Computed values

Crystal & Symmetry & Case & Method & Remark & Volume [Å³ per atom] & measured \\
\hline
monoclinic disilver carbonate & - & ε$_{biax}$ = +4.5% in the (100) plane & GGA-PBEsol & - & 13 & unstrained Ag2CO3 (P21/m): volume 12.57 Å³/atom (diffraction) \\
monoclinic elemental gallium & C2/c & - & PET-OMat-S (machine-learned potential) & doubtful: it relaxed to a cell whose proportions differ from the given one's by over 8% & 19 & volume 18.54 Å³/atom (248 K, diffraction) \\
rhombohedral TiSnSi$_8$C$_{10}$ & R3m & - & PET-MAD-S 1.6 (machine-learned potential) & - & 11 & - \\
tetragonal SiGe & I$\bar{4}$m2 & - & PET-OMAD-S (machine-learned potential) & - & 21 & - \\
tetragonal Fe$_6$GaSn & P4/mmm & at p = 10 GPa & MACE-MPA-0 (machine-learned potential) & - & 12 & - \\
rock-salt lanthanum monoarsenide & Fm$\bar{3}$m & uniaxial [110] strain of +1.5% & r2SCAN meta-GGA & - & 30 & unstrained LaAs (Fm-3m): volume 28.72 Å³/atom (diffraction) \\
Pb2SSe & P4/mmm & - & LAK & - & 30 & - \\
hexagonal TaSi & P6$_3$/mmc & at p = 3 GPa & GGA-PBE & - & 20 & - \\